DFT results

* NbWMo2Se8 in P3m1, No. 156, at 6 gigapascals: LDA calculated band gap Eg 0.0 eV
* Fe in Fm-3m, No. 225: PBEsol (remark: doubtful) mean atomic volume 10 Å3/atom; vs expt.: volume = 11.58 Å³/atom (diffraction)
* 10H-ZnS in P63mc: PET-OMat-S (machine-learned potential) mean atomic volume 20 Å3/atom; vs expt.: volume = 19.76 Å³/atom (10-layer polytype, diffraction)
* ZrNbC2 in P4/mmm: PBE mean atomic volume 12 Å3/atom